At the r2SCAN+D4 level, TaXeF₇ (P2₁, monoclinic) shows a volume of 19.2 Å³ per atom.
According to r²SCAN, Bi2FeSe4 (C2/m) has a volume of 26.5 Å³ per atom.
According to GGA-PBE, Ba₂ScTaS₆ (P2₁/c, monoclinic) has a volume of 24.1 Å³ per atom.
According to r²SCAN, LuAlF₆ (Fm3̄m, cubic) has a volume of 15.3 Å³ per atom.
At the r²SCAN level, CsAuGa (Cmce, orthorhombic) shows a volume of 32.8 Å³ per atom.
According to r²SCAN, Eu₂SiO₄ (Ama2, orthorhombic) has a volume of 14.5 Å³ per atom. Experimentally, Eu2SiO4 (Pnma) has a volume of 14.10 Å³/atom (diffraction).
At the r²SCAN level, IrZnAl (Fdd2) shows a volume of 13.7 Å³ per atom.
At the r²SCAN level, SrCuSF (P4/nmm, tetragonal) shows a volume of 16.8 Å³ per atom. Experimentally, it has a volume of 16.94 Å³/atom (diffraction).